Computed values

With r²SCAN+D3(BJ), we obtain for a neutral Li(Rh) center in RhCuLi2O4 in P2/m, #10 (32-atom supercell) (remark: doubtful: the cells may be in different spin or electronic states, so their differences needn't come from the stated change) a DOS near E_F (about ±0.4 eV) of 0.276 states/eV per atom and a degree of spin polarisation around E_F of -64.10 %. Calculations on silver gallium diselenide (AgGaSe2) in P-4m2, #115 with LC-ωPBE yield a V/N of 23.9 A^3/atom. Measurements on AgGaSe2 (I-42d) find a volume of 24.26 Å³/atom (diffraction). With r2SCAN, we obtain for GaRbP(010) in C2/m, #12 (7.9-Å-thick slab) an E_vac − E_CBM of 1.60 eV. Calculations on AlPd2Ba in R-3m, #166 with r²SCAN+rVV10 yield a DOS near E_F (about ±0.4 eV) of 0.451 states/eV per atom. With r2SCAN, we obtain for a Pd(Cu) center in chalcopyrite CuBSe2 (6.25% Pd doping) a cell length a of 5.311 Å, a c of 9.625 Å, an average distance from the dopant site to its 4 nearest neighbors of 2.460 Å and a relative change in mean atomic volume of 0.439 %. With HSEsol, we obtain for Au3CuSn3 in R-3 a DOS near E_F (about ±0.4 eV) of 0.280 states/eV per atom. With HSE06+D3, we obtain for an isolated sheet of SnZrS4 in P21/m, #11 (N = 2 layers) an E_vac − E_CBM of 5.14 eV. With r2SCAN, we obtain for PtV3N in C2/m, #12 a cell length a of 10.16 Å, a lattice parameter b of 2.780 Å, a c of 9.618 Å, a theoretical density of 10.12 g/cm3, an average nearest-neighbour interatomic distance of 2.106 Å and an angle β between the conventional lattice vectors a and c of 119.0 deg.